First-principles data

1. tetragonal BaTiO3, +2.4% biaxial strain parallel to (100), zero out-of-plane strain: PBE+U (remark: without LO-TO splitting) top zone-centre optical mode 462 1/cm [expt.: unstrained BaTiO3 (P4mm): highest zone-centre phonon = 515 cm⁻¹ (single crystal, Raman)]